Crystal  Symmetry  System  Method  Remark  Atomic volume [Å3/atom]  experiment
ErVO4  I-4m2  -  MACE-MPA-0 (machine-learned potential)  -  13.7  ErVO4 (I41/amd): volume = 13.17 Å³/atom (diffraction)
RuNb2CN2  C2/m  at 8 GPa  SevenNet-l3i5 (machine-learned potential)  doubtful: it relaxed to a cell whose proportions differ from the given one's by over 8%  10.6  -